Simulation summary

cubic perovskite cesium cadmium bromide in Pm-3m / PBEsol / formation energy: -1.39 eV per atom [experiment: CsCdBr3 (P63/mmc): formation enthalpy = -743 kJ/mol (powder, 298.1 K, solution calorimetry)]
Al<sub>3</sub>As<sub>2</sub>Sb in P3m1 / PBE (remark: without LO-TO splitting) / highest zone-center phonon frequency: 358 cm⁻¹
PdMn in P4/mmm / PBEsol (remark: doubtful: the run may have ended in a false, metastable or unconverged electronic or spin state) / density of states within about 0.4 eV of the Fermi level: 0.529 states/eV per atom / largest spin moment on one atom: 3.619 μB [experiment: PdMn (CuAuI type, P4/mmm): ordered moment = 4.4 μB (for Mn, 298 K, neutron diffraction)]
BaSrZr<sub>2</sub>O<sub>6</sub> in P4/mmm, +3% biaxial strain in the (001) plane / r2SCAN / mean electron effective mass: 0.54 electron masses